First-principles data

1. monoclinic GaPO4 in P21: r²SCAN computed direct-gap volume deformation potential aV -0.90 eV, bulk modulus of elasticity 21.8 GPa
2. triclinic Ag2PdSnF8 in P-1: r²SCAN computed direct-gap volume deformation potential aV -0.85 eV, bulk modulus of elasticity 29.3 GPa
3. orthorhombic YAgS2 in Pnma: r²SCAN computed direct-gap volume deformation potential aV -1.03 eV, bulk modulus of elasticity 60.4 GPa
4. monoclinic Tb(SO4)(OH) in P21/c: r²SCAN (remark: 4f levels left out) computed direct-gap volume deformation potential aV -3.65 eV, bulk modulus of elasticity 68.0 GPa
5. rhombohedral GeTa(PO4)3 in R3c: r²SCAN computed direct-gap volume deformation potential aV 0.13 eV, bulk modulus of elasticity 92.1 GPa
6. monoclinic HgPdP2O7 in C2/c: r²SCAN computed direct-gap volume deformation potential aV -1.11 eV, bulk modulus of elasticity 30.9 GPa
7. tetragonal ZnSb2O6 in P42/mnm: r²SCAN computed direct-gap volume deformation potential aV -10.2 eV, bulk modulus of elasticity 194 GPa
8. stibnite-type Bi2S3: r2SCAN+rVV10 computed direct-gap volume deformation potential aV 1.78 eV, bulk modulus of elasticity 33.7 GPa [experiment: bulk modulus 36.6 GPa (pressure-volume equation of state)]
9. La2CoO5 in P1: r2SCAN+U computed direct-gap volume deformation potential aV 4.05 eV, d ln μ/d ln V of the magnetic moment μ 0.00, bulk modulus of elasticity 92.3 GPa
10. monoclinic Ga6Cr4Se15 in Cm: r²SCAN computed direct-gap volume deformation potential aV -1.62 eV, d ln μ/d ln V of the magnetic moment μ 0.50, bulk modulus of elasticity 45.0 GPa
11. orthorhombic SrMn3(PO4)3 in Imma: r2SCAN+U computed direct-gap volume deformation potential aV -1.11 eV, d ln μ/d ln V of the magnetic moment μ 0.10, bulk modulus of elasticity 106 GPa
12. cubic MgTaRuIr in F-43m: r²SCAN computed direct-gap volume deformation potential aV 3.02 eV, bulk modulus of elasticity 233 GPa
13. cubic CuFeRh4Se8 in F-43m: r²SCAN computed direct-gap volume deformation potential aV 1.20 eV, d ln μ/d ln V of the magnetic moment μ 0.36, bulk modulus of elasticity 95.5 GPa
14. triclinic Na4SnO4 in P-1: r²SCAN computed direct-gap volume deformation potential aV -1.28 eV, bulk modulus of elasticity 53.6 GPa
15. CuN4H12I4 in C2/m: r2SCAN+rVV10 computed direct-gap volume deformation potential aV 1.82 eV, d ln μ/d ln V of the magnetic moment μ 0.01, bulk modulus of elasticity 15.2 GPa
16. rhombohedral InAlF6 in R-3: r²SCAN computed direct-gap volume deformation potential aV -1.93 eV, bulk modulus of elasticity 25.0 GPa